[DFT-r2SCAN] PrAuSn (P63mc): formation energy = -1.0 eV per atom
[AM05] CNTaZr (P6_3mc, #186): density of states within about 0.2 eV of the Fermi level = 0.255 states/eV per atom
[DFT-r2SCAN] GeSn (C2/m, #12), under an applied pressure of 4 GPa: volume = 27 Å³ per atom
[DFT (LDA)] MgCN2 (R-3m), +1% biaxial strain in the (0001) plane: volume = 11 Å³ per atom
[DFT-PBEsol] Br2CdCl2K2 (C2/m, #12), -2.25% (001) biaxial strain, out-of-plane dimension fixed: energy relative to the unstrained cell = 3.991 meV/atom, mean in-plane stress, positive in tension = -1.003 GPa
[DD-RSH-CAM] CsI6Li4Rb (C2/m, #12): calculated band gap = 5.9 eV
[DFT-PBEsol] CdHg2MgSe4 (Pm, #6): volume = 28 Å³ per atom
[PBEsol+DMFT] Ni2PdPt (Cmmm, #65): largest lasting moment of a d shell in the paramagnet = 0.444 μB, largest instantaneous moment of a d shell = 1.062 μB, mass enhancement of the quasiparticles = 1.999
[PBEsol+D3(BJ)] AlCu2InSe3Te (P1, #1) (remark: doubtful: it includes the strain energy of another functional's geometry): formation energy = -0.3 eV per atom
[DFT-PBEsol] BO3SbSr3 (P6_3/mmc, #194): volume = 21 Å³ per atom
[DFT-r2SCAN] RbMgH2F (P4/mmm): electron effective mass = 0.42 electron masses
[r2SCAN+D3(BJ)] N2H8AtCl (F-43m), at 3 GPa (remark: without LO-TO splitting): highest zone-center phonon = 3247 cm⁻¹
[DFT-PBEsol] GeMo3PtSi3 (P4mm, #99): formation energy = -0.2 eV per atom
[DFT-HSE06] Sr2AlNbO6 (Fm-3m): lattice constant a = 7.772 Å, density = 5.533 g/cm³, mean distance to the nearest neighbour = 2.087 Å, mean distance from Sr to its 12 nearest neighbours = 2.748 Å; vs experimental value: a = 7.786 Å (experimental cell edge)
[WC] Y2NbVO8 (I-4m2) (remark: doubtful: it includes the strain energy of another functional's geometry): formation energy = -3.1 eV per atom
[DFT-PBEsol] GaLiS2 (I-42d, #122): electron effective mass = 0.33 electron masses